[EAM (force field)] AgCu9 in Pmmm: volume = 12 Å³/atom
[PBEsol] CaZn2TeO6 in R3: volume = 12 Å³/atom
[SevenNet-l3i5 (machine-learned potential)] Pt3AgCu4 in Pmm2: volume = 14 Å³/atom
[EAM (force field)] FeCoNi3 in Cmcm: volume = 11 Å³/atom
[PBEsol] VPd6Cu5 in Cmmm: volume = 13 Å³/atom
[PBEsol] HfZr3Ti4Mn4Ru4 in P-43m: volume = 15 Å³/atom
[PET-OMat-S (machine-learned potential)] Sn2SiGe4C in Pm: volume = 23 Å³/atom
[PBEsol] Lu2Pt10AsP in I4/mmm: volume = 16 Å³/atom
[PBEsol] Ti2CoIn in C2/m: volume = 16 Å³/atom
[PET-MAD-S 1.6 (machine-learned potential)] chalcostibite CuSbS2: volume = 21 Å³/atom [observed: volume 20.70 Å³/atom (diffraction)]
[r²SCAN+D3(BJ)] TiZr2TaSe8 in C2/m: volume = 24 Å³/atom
[MS1] ordered Mg0.8Hg0.2Se0.2Te0.8 in Imm2: volume = 33 Å³/atom
[SevenNet-l3i5 (machine-learned potential)] MoNi7 in Amm2: volume = 11 Å³/atom
[PBEsol] ordered Zr2.5Ti1.5PdAu in Imm2: volume = 19 Å³/atom
[WC] Al2SiSe in I-42d: volume = 24 Å³/atom
[PBEsol] Ruddlesden–Popper Sr3Ti2O7: volume = 13 Å³/atom [observed: volume 12.92 Å³/atom (diffraction)]
[HISS] Ni2ZnSnPb3 in Cm: volume = 21 Å³/atom
[r2SCAN] ordered Rb0.5K0.5PtO2 in Amm2: volume = 21 Å³/atom
[MACE-MPA-0 (machine-learned potential)] Ta2Nb in I4/mmm: volume = 18 Å³/atom
[PBEsol] La2Pt6Zn in P-3m1: volume = 18 Å³/atom
[r2SCAN] ordered Cs0.5K0.5MgAs in P4mm: volume = 30 Å³/atom
[r²SCAN+rVV10] K2MgCoH6 in P-3m1: volume = 14 Å³/atom
[PBEsol] CoPtPdNi5 in P4/mmm: volume = 12 Å³/atom
[PET-OMat-S (machine-learned potential)] ScRuPtSn in I-4m2: volume = 17 Å³/atom
[CHGNet 0.3.0 (machine-learned potential)] Ag9Cu in P4/mmm: volume = 17 Å³/atom
[PBEsol] ordered Hf2.5Zr0.5PAs in Amm2: volume = 19 Å³/atom
[Stillinger-Weber (force field)] ordered HgS0.75Se0.25 in Pmn2_1: volume = 26 Å³/atom
[PBEsol] ordered LaAl0.25In0.75O in I4mm: volume = 23 Å³/atom
[SevenNet-l3i5 (machine-learned potential)] Sc3Hf2NbN6 in C2/m: volume = 11 Å³/atom
[PBEsol] Sc4Ni8Pt8ZnAu3 in Fmm2: volume = 15 Å³/atom
[r2SCAN] KLaHf2O6 in C2/m: volume = 19 Å³/atom
[MACE-MPA-0 (machine-learned potential)] Nb2Co2GaAs in I-42d: volume = 16 Å³/atom